Calculated properties

Within HSE06+D3, As₂O₃ (P2₁, #4) is found to have a volume of 17.0 Å³/atom. Experimentally, As2O3 (P21/c) has a volume of 16.25 Å³/atom (100 K, diffraction). Within PBEsol, MnFeCoNi (P3m1) is found to have a volume of 10.2 Å³/atom. AlPt₅P (P4/mmm, #123) was studied in r2SCAN, where its volume equals 15.0 Å³/atom. Within rVV10, Sn₂SeSTe₂ (Pm, #6) is found to have a volume of 31.1 Å³/atom. In₃Ga₅As₇Sb (Pm, #6) was studied in PBEsol, where its volume equals 25.6 Å³/atom. ScInGaAlO₆ (R3, #146) was studied in HSE06, where its volume equals 10.3 Å³/atom. Within LAK, Ba2Mg6Ge3 (P-62m) is found to have a volume of 26.8 Å³/atom. Ca₄AgCuN₂ (Amm2, #38) was studied in r2SCAN+D3(BJ), where its volume equals 19.2 Å³/atom. Within r2SCAN-L, tetragonal GeS₂ (I-42d, #122) is found to have a volume of 24.0 Å³/atom. When it is measured, the volume is 22.88 Å³/atom (diffraction). WMo2S3Te3 (Cm) was studied in r2SCAN+rVV10, where its volume equals 21.5 Å³/atom. Within PBEsol, Cs₂Au₄AsP (Amm2, #38) is found to have a volume of 31.6 Å³/atom. PbSn₂HgSe₄ (P2/m, #10) was studied in r2SCAN, where its volume equals 26.9 Å³/atom. Within SCAN, KHBr₂ (I4/mcm, #140) is found to have a volume of 27.2 Å³/atom. Within rVV10, PdNb₂Se₆ (C2/m, #12) is found to have a volume of 23.0 Å³/atom. V₅GaGe₂ (I4/mcm, #140) was studied in PET-MAD-S 1.6 (machine-learned potential), where its volume equals 13.7 Å³/atom. Within PBEsol, ordered W₀.₆₂₅Mo₀.₃₇₅ (P4/mmm, #123) is found to have a volume of 15.5 Å³/atom. YbNi₄As₂ (P4₂/mnm, #136) was studied in r2SCAN, where its volume equals 13.7 Å³/atom. TaNbAsP (Cm, #8) was studied in PET-OMAD-S (machine-learned potential), where its volume equals 16.3 Å³/atom. Within PBEsol, YLu5Al2N2 (I4/mmm) is found to have a volume of 19.5 Å³/atom. Within r2SCAN, Na2Li3RuO4 (C2) is found to have a volume of 11.6 Å³/atom. Within PET-OMat-S (machine-learned potential), Mo₂V₃Co (R-3m, #166) is found to have a volume of 13.7 Å³/atom. Within r2SCAN, PtSeO4 (Cmcm) is found to have a volume of 12.0 Å³/atom. CsK₂At₃ (P-3m1, #164) was studied in PET-MAD-S 1.6+D3(BJ) (machine-learned potential), where its volume equals 52.5 Å³/atom. Hf₄Zr₂CoBi₂ (Amm2, #38) was studied in r2SCAN, where its volume equals 21.5 Å³/atom.